{"formula": "Al4GaP2As3", "sg": "Imm2, orthorhombic", "xc": "BEEF-vdW", "computed widest gap near the Fermi level [eV]": 1.646, "computed gap between filled and empty levels [eV]": 1.646}
{"formula": "TiW2Si2C5", "sg": "P3m1, trigonal", "case": "Sb replacing Si (site 2 of 2), 1/8 substitution", "xc": "r²SCAN", "density of states within about 0.4 eV of the Fermi level [states/eV per atom]": 0.359}
{"formula": "Sr4CaCdP2Bi2", "sg": "P4/mmm, tetragonal", "xc": "GGA-PBEsol", "shear modulus (Hill average) [GPa]": 22.37, "Young's modulus (Hill average) [GPa]": 55.81, "elastic constant C11 [GPa]": 86.47, "elastic constant C12 [GPa]": 9.83, "elastic constant C13 [GPa]": 9.79, "elastic constant C33 [GPa]": 100.5}
{"formula": "CeSi", "sg": "Pnma, orthorhombic", "xc": "MS0", "net moment [μB per atom]": 0.6, "experiment": "saturation moment per atom = 0.875 μB (orthorhombic FeB-type, single crystal)"}
{"formula": "CuPd2V", "sg": "Fmmm, orthorhombic", "case": "Mn replacing vanadium, 1/8 substitution", "xc": "BEEF-vdW", "density of states within about 0.4 eV of the Fermi level [states/eV per atom]": 0.778, "spin polarisation near the Fermi level [%]": -3.80, "net spin moment of the cell [μB]": 2.556, "largest spin moment on one atom [μB]": 3.887}
{"formula": "Y4Se3O2", "sg": "C2/m, monoclinic", "case": "Te replacing Se (6-fold site), 1/9 substitution", "xc": "HSE", "density of states within about 0.4 eV of the Fermi level [states/eV per atom]": 0.274}
{"formula": "TiNb3C2P2", "sg": "P3m1", "case": "(11-20) surface, 6.5 Å film", "xc": "HSE", "computed band gap [eV]": 0.0}
{"formula": "Sc4Te3S9", "sg": "Cm, monoclinic", "xc": "PET-OMAD-S (machine-learned potential)", "remark": "doubtful: it includes the strain energy of another functional's geometry", "energy of formation [eV per atom]": -1.1}
{"formula": "La4GeAs2", "sg": "I-42d, tetragonal", "case": "Pb replacing Ge, 1/4 substitution", "xc": "LDA", "density of states within about 0.4 eV of the Fermi level [states/eV per atom]": 0.763}
{"formula": "Pt3Se4", "sg": "R-3m, rhombohedral", "case": "P replacing Se (site 2 of 2), 1/16 substitution", "xc": "r2SCAN+rVV10", "substitution energy [eV]": -0.1}
{"formula": "Sn2CoRhBa", "sg": "P4/nmm, tetragonal", "xc": "HSE", "density of states within about 0.4 eV of the Fermi level [states/eV per atom]": 0.569}
{"formula": "CrTaGe", "case": "film with its surfaces parallel to the (10-10) planes, thickness ≈ 12 Å, indices referred to the ordered cell, Zr substituted for the outermost Ta", "xc": "PBEsol+DMFT", "largest lasting moment of a d shell in the paramagnet [μB]": 2.225, "largest instantaneous moment of a d shell [μB]": 2.882}